Simulation summary

[DFT-PBEsol] CoK₅SeO₂ [No. 123], neutral v_{Se}, 36 atoms per supercell: net spin moment of the cell = 8 μB, largest spin moment on one atom = 1.645 μB
[DFT-HSE06] NaAuGe [Imm2], neutral Na vacancy (site 2 of 2), 24-atom cell, from the pure elements (remark: doubtful: it includes the strain energy of another functional's geometry): defect formation energy = 1.71 eV
[DFT-HSE06] W₃Te₄, (101̄1)-oriented slab, approx. thickness 14 Å, S instead of the outermost Te: work function = 5.04 eV
[DFT-HSE06] Na₂KPO₃S [No. 8], neutral v_{P}, 32-atom supercell, referenced to the pure elements (remark: doubtful: two programs disagree under PBEsol): defect formation energy = 6.79 eV
[optB88-vdW] Sn₆Ge₅Si₅ [No. 156], Al_{Ge} (site 1 of 5), 1 of 15 replaced: calculated gap between filled and empty levels = 0.000 eV
[OFR2] Sn₆InCuAu₄ [No. 1], neutral v_{Sn} (next to 3 Au and 1 Cu), 24-atom supercell, referenced to the pure elements (remark: doubtful: it includes the strain energy of another functional's geometry): defect formation energy = 0.53 eV
[r2SCAN+rVV10+SOC] SnPb₄S₅ [No. 12], (100) slab, 12.0 Å thick: electron affinity = 3.91 eV
[DFT-PBEsol] 6H-perovskite Ru₂LaBa₃O₉, S_{O} (6-fold site), 1 of 18 replaced (remark: doubtful: the moment doesn't fit the electron count, so bands are partly filled on this k-mesh): density of states within about 0.4 eV of the Fermi level = 0.376 states/eV per atom, spin polarisation near the Fermi level = -42.23 %, net spin moment of the cell = 5.407 μB, largest spin moment on one atom = 0.798 μB
[DFT-r2SCAN] AlZn₇Sr₂ [No. 21], Na_{Sr}, 1 of 6 replaced: substitution energy = 1.46 eV
[AM05] scheelite-type VScO₄ [No. 88]: calculated widest gap near the Fermi level = 2.415 eV, calculated gap between filled and empty levels = 2.415 eV; vs observed: VScO4 (I41/amd): optical gap = 3.49 eV (77 K, lowest band of the luminescence excitation spectrum)
[DFT-r2SCAN] In₁₁CdSc₂Y₂ [No. 8], near configuration: shortest distance between the two Cd atoms = 3.186 Å
[r2SCAN+rVV10] CaInCl3 [Cmcm], neutral Cl vacancy (site 2 of 2), 30-atom cell: net spin moment of the cell = 1 μB, largest spin moment on one atom = 0.143 μB
[optB88-vdW] TiHf₂Se₄Te₂, neutral v_{Se} (site 2 of 4) in a sheet, 27 atoms per supercell: density of states within about 0.4 eV of the Fermi level = 0.526 states/eV per atom
[DFT-HSE06] CaRuP, (100) film, about 12 Å thick (on the ordered crystal's own axes), with La for the outermost Ca: density of states within about 0.2 eV of the Fermi level = 0.340 states/eV per atom
[DFT-r2SCAN] Ga₄Au₃AgZr₂Mg₄ [No. 6]: mean distance from Au to its 11 nearest neighbours = 2.898 Å, mean distance from Ag to its 11 nearest neighbours = 2.901 Å
[DFT-r2SCAN] Zr₃C₂S [No. 194], neutral v_{C}, 48 atoms per supercell: mean outward shift of the defect site's first shell of neighbours = 0.082 Å, largest shift of a host atom = 0.086 Å
[DFT-PBEsol] Pd₃LiSr₃ [No. 63]: energy of formation = -0.51 eV/atom
[DFT-PBEsol] AgPd₁₄Sc [No. 123], neutral Sc_{Pd} (site 3 of 5), 32 atoms per supercell: density of states within about 0.4 eV of the Fermi level = 1.050 states/eV per atom
[PET-OMat-S (machine-learned potential)] Ca2Ir3ZnGa4 [P-4m2], neutral C interstitial, 30-atom cell, from the pure elements (remark: doubtful): defect formation energy = 1.72 eV
[r2SCAN+SOC] AlAu₂Pd₂ [No. 139], (101) slab, 8.6 Å thick (remark: doubtful: it includes the strain energy of another functional's geometry): surface energy = 1.54 J/m2
[vdW-DF-C09] Hg₁₉Rb₅ [No. 87], neutral v_{Rb} (16-fold site), 24 atoms per supercell: density of states within about 0.4 eV of the Fermi level = 0.310 states/eV per atom
[DFT-HSE06] Ag₃RhSc₄ [No. 123]: calculated band gap = 0.00 eV
[DFT-r2SCAN] Cu2FeAlO4 [P-3m1], (11-20) surface, 4.2 Å film (remark: doubtful: the cell's symmetry or starting geometry may have kept it from a lower structure): net moment = 0.54 μB/atom
[DFT-HSE06] YRu6As4 [P-6m2]: density of states within about 0.4 eV of the Fermi level = 0.351 states/eV per atom